When FeCo₂Ni intermetallic (space group Cmmm) is calculated with EAM (force field), the shear modulus (VRH average) is 56.78 GPa, the Hill-averaged Young's modulus is 152.6 GPa, the Poisson's ratio νH in the Hill approximation is 0.343, the vL (polycrystal) is 5.249 km/s, the transverse elastic wave velocity in the polycrystal is 2.563 km/s and the Debye temperature derived from elastic moduli is 383.5 K. When CoPdGe (space group P3m1) is calculated with MACE-MPA-0 (machine-learned potential), the frequency of the lowest Γ-point optical mode (negative values denote imaginary frequencies) is 76.98 cm^-1. We ran DFT-PBE on BaCu (space group P63/mmc) (+3.6% biaxial strain in the (11-20) plane) and found that its density of states within about 0.2 eV of the Fermi energy is 0.710 states/eV per atom, its energy relative to the unstrained structure is 9.309 meV/atom and its mean biaxial stress (tension positive) is 1.077 GPa. When K2Te (space group Fm-3m) (at 4 GPa) is calculated with DFT-HSE06, the calculated energy band gap is 3.31 eV. Experiment gives unstrained MnO (Fm-3m) a density of 5.39 g/cm³ (single crystal, 298 K). Experiment gives unstrained MnO (NaCl type, rhombohedrally distorted, R-3m) a = 4.45 Å. When MnO (manganese oxide) (space group R3̄m) (biaxial ε∥ = -1.5%, (0001) plane) is calculated with DFT-PBEsol, the unit-cell parameter a is 3.098 angstrom, the lattice parameter c is 7.414 angstrom, the theoretical density is 5.733 g cm⁻³, the average distance from each atom to its closest neighbor is 2.174 angstrom, the min. O–1NN distance is 2.174 angstrom and the longest O bond length in the first coordination shell is 2.174 angstrom. We ran PBE+D3(BJ) on Nb₂SSe₃ (space group P3m1) and found that its V/N is 19.9 Å^3/atom. When AlAsBiIn (space group R3m) is calculated with r2SCAN+D3(BJ), the V/N is 29.7 Å^3/atom. Experimentally, TiSe2 (P-3m1) at ambient pressure has a volume of 21.60 Å³/atom (diffraction). We ran DFT-PBEsol on TiSe₂ (titanium selenide) (space group P4₂/nmc) (external pressure of 2 GPa) and found that its V/N is 20.2 Å^3/atom. We ran DFT-PBE on RuRh2Co3 (space group P3m1) and found that its V/N is 12.6 Å^3/atom. We ran DFT-PBEsol on Zr2NbHfSi4 (space group Pm) and found that its density of states within about 0.2 eV of the Fermi energy is 0.405 states/eV per atom. We ran DFT-PBEsol on InGaAl₂P₄ (indium gallium aluminum phosphide) (space group R3m) (uniaxial strain ∥ [0001]: +0.75%) and found that its mean lateral strain ε_lat is -0.162 %. Measurements on HgTe (zinc blende, F-43m) find a highest zone-centre phonon of 116 cm⁻¹ (film, 1.5 K, resonant Raman scattering). When cinnabar HgTe (space group P3121) is calculated with MACE-MPA-0 (machine-learned potential) (remark: without LO-TO splitting), the maximum zone-center phonon frequency (no LO-TO splitting) is 166 cm^-1. When YAl5N6 (space group P-3m1) (at 4 GPa) is calculated with DFT-r2SCAN, the V/N is 9.1 Å^3/atom. When CuAu-ordered AsGa₂P (space group P4̄m2) is calculated with DFT-PBE, the elastic constant C33 is 112.0 GPa, the elastic constant C44 is 57.35 GPa, the Poisson's ratio νH in the Hill approximation is 0.226, the hardness (Vickers, empirical estimate) is 6.936 GPa, the vL (polycrystal) is 5.324 km/s and the transverse elastic wave velocity in the polycrystal is 3.167 km/s. As measured, HgS (F-43m) has a volume of 25.05 Å³/atom (diffraction). When HgS (mercury sulfide) (space group Cmc2₁) is calculated with DFT (LDA), the V/N is 25.1 Å^3/atom. When K₂AgF₄ (potassium silver fluoride) (space group C2/m) is calculated with PBE+D3(BJ), the density of states within about 0.2 eV of the Fermi energy is 0.601 states/eV per atom. When AlGaN2 (space group P4/mmm) (+1% uniaxial strain along [110]) is calculated with PBE+D3(BJ), the static εr is 31.7. We ran optB88-vdW on SnZr2WSe8 (space group P3m1) (on the lattice of SnZr2WS8) and found that its density of states within about 0.4 eV of the Fermi energy is 0.262 states/eV per atom. We ran DFT-PBE on C₂N₃Ti₅ (space group R3̄m) (in the Zr₅C₂N₃ lattice) and found that its density of states within about 0.2 eV of the Fermi energy is 0.469 states/eV per atom. We ran DFT-PBE on PdNiSi₂ (palladium nickel silicide) (space group P2₁/m) (biaxial ε∥ = +4.5%, (001) plane) and found that its unit-cell parameter a is 5.663 angstrom, its b lattice parameter is 3.567 angstrom, its lattice parameter c is 5.625 angstrom, its theoretical density is 6.468 g cm⁻³, its average distance from each atom to its closest neighbor is 2.360 angstrom and its min. Pd–1NN distance is 2.458 angstrom. We ran rev-vdW-DF2 on PbZnO₂ (lead zinc oxide) (space group P4mm) (uniaxial [110] strain of +2.4%, laterally clamped) (remark: doubtful) and found that its hole effective mass mh* harmonically averaged over directions is 0.838 m_e. We ran PET-MAD-S 1.6 (machine-learned potential) on Al₃AsGa₃P₅ (space group Pmm2) (uniaxial strain ∥ [100]: -1%) and found that its V/N is 20.7 Å^3/atom. When RbNaF₂ (rubidium sodium fluoride) (space group R3̄m) is calculated with HSE06@PBE, the calculated energy band gap is 7.68 eV. When LiNi2Sn (space group Fm-3m) (-2% biaxial strain in the (110) plane) is calculated with DFT-PBE, the theoretical density is 7.618 g cm⁻³, the average distance from each atom to its closest neighbor is 2.542 angstrom, the min. Ni–1NN distance is 2.533 angstrom, the longest Ni bond length in the first coordination shell is 2.631 angstrom and the out-of-plane strain normal to (110) is 1.666 %. As measured, unstrained Cu (Fm-3m) has a volume of 11.83 Å³/atom (diffraction). When Cu (space group Fm-3m) (+1.5% biaxial strain in the (110) plane) is calculated with DFT-PBE, the V/N is 12.2 Å^3/atom. When Li₂AgSn intermetallic (space group Fm3̄m) is calculated with DFT (LDA), the bulk modulus is 55 GPa. When Mn₂IrCu intermetallic (space group C2/m) (in the Mn₂IrPd lattice) is calculated with DFT-PBE, the magnetic moment is 0.00 Bohr magnetons per atom. When NiCu2 (space group Immm) is calculated with rSCAN, the density of states within about 0.2 eV of the Fermi energy is 0.532 states/eV per atom and the average vF is 4.970 10⁵ m/s. When MgSnO3 (space group R32) is calculated with HSEsol, the calculated smallest direct gap is 3.971 eV. We ran DFT-PBEsol on NaTl3 (space group Pm-3m) and found that its frequency of the lowest Γ-point optical mode (negative values denote imaginary frequencies) is 43.78 cm^-1. When FeCo2Te4 (space group C2/m) (at 5 GPa) is calculated with DFT-PBEsol, the density of states within about 0.2 eV of the Fermi energy is 0.689 states/eV per atom, the spin polarization near EF is -10.45 % and the largest atomic spin magnetic moment is 1.084 μ_B. We ran rigid-ion Morse (force field) on O₆Si₂Ti (space group C2) (uniaxial strain ∥ [010]: +1.6%) and found that its V/N is 14.6 Å^3/atom.